DFT results

MgGeNP (#156) ([112̄0] axis strained uniaxially by +2%) was studied in optB88-vdW, where its calculated band gap equals 1.15 eV.
A two-dimensional structure of GaS (-1.5% in-plane uniaxial strain perpendicular to the shortest lattice vector) was studied in DFT (PBE), where its electron affinity equals 3.63 eV.
GaAl5N3P3 (Cm) (+1% biaxial strain in the (001) plane) was studied in MACE-MPA-0 (machine-learned potential), where its volume equals 15.2 Å³/atom.
In the lab, unstrained MoP (P-6m2) shows a band gap of 0 eV (a metal, no gap). WC-type MoP (-2.4% biaxial strain parallel to (0001)) was studied in DFT (r2SCAN), where its calculated band gap equals 0.00 eV.
Experimentally, Co2LaB2 (I4/mmm) has a band gap of 0 eV (metallic, no gap). Within WC, Co₂LaB₂ (#139) is found to have a calculated band gap of 0.00 eV.
Within DFT (PBEsol), FeMn₂SSe₂ (#156) is found to have a net magnetic moment of 1.65 μB/atom.
Within DFT (PBE), H₄AsF (#186) is found to have a density of 1.024 g/cm³, a mean distance to the nearest neighbour of 1.341 Å, a lattice constant c of 9.861 Å and a mean distance from the As site to its 4 nearest neighbours of 1.691 Å.
HfW2N3 (P-3m1) was studied in SCAN, where its calculated band gap equals 0.00 eV.